At the DFT (LDA) level, B2NP (R3m) shows a mean atomic volume of 8.5 A^3/atom.

At the rSCAN level, InB3N4 (P-43m) shows a mean atomic volume of 8.0 A^3/atom.

According to DFT (LDA), wurtzite SiGe (P63mc) (+2.4% biaxial strain in the (11-20) plane) (remark: without LO-TO splitting) has a highest optical phonon frequency at Γ of 399 cm-1. In experiments on Si0.5Ge0.5 (diamond-type random alloy, Fd-3m), the highest zone-centre phonon is 490 cm⁻¹ (film, 300 K, Raman scattering).

At the DFT-PBEsol level, VTaSe5 (P2/m) shows an average Se-site bond length (first coordination sphere) of 2.479 Å.